First-principles data

optB88-vdW run on orthorhombic BaFe2Se3 (Pnma) finished: unit-cell parameter a = 11.745 Å, lattice parameter b = 5.383 Å, c lattice constant = 9.120 Å; vs experiment: a = 11.883, b = 5.414, c = 9.141 Å (5 K, diffraction, on the paper's own axes)